First-principles data

orthorhombic thallium copper tin sulfide (Tl₂Cu₂SnS₄) in Ibam by DFT-HSE06 -> computed band gap Eg 0.99 eV [expt.: band gap 1.4 eV (powder)]
monoclinic silver platinum oxide (AgPtO₂) in P2/m, (101) slab by the study of adsorption in HSE06+D4 (starting from r2SCAN's structures) -> H* adsorption energy ΔE_ads (hybrid DFT, HSE06+D4) -2.085 eV
gamma′-Fe₃PtN by DFT-r2SCAN -> B0 217 GPa
tetragonal intermetallic Mn₃Pd₄ in I4/mmm by DFT-r2SCAN -> E_form -0.50 eV/atom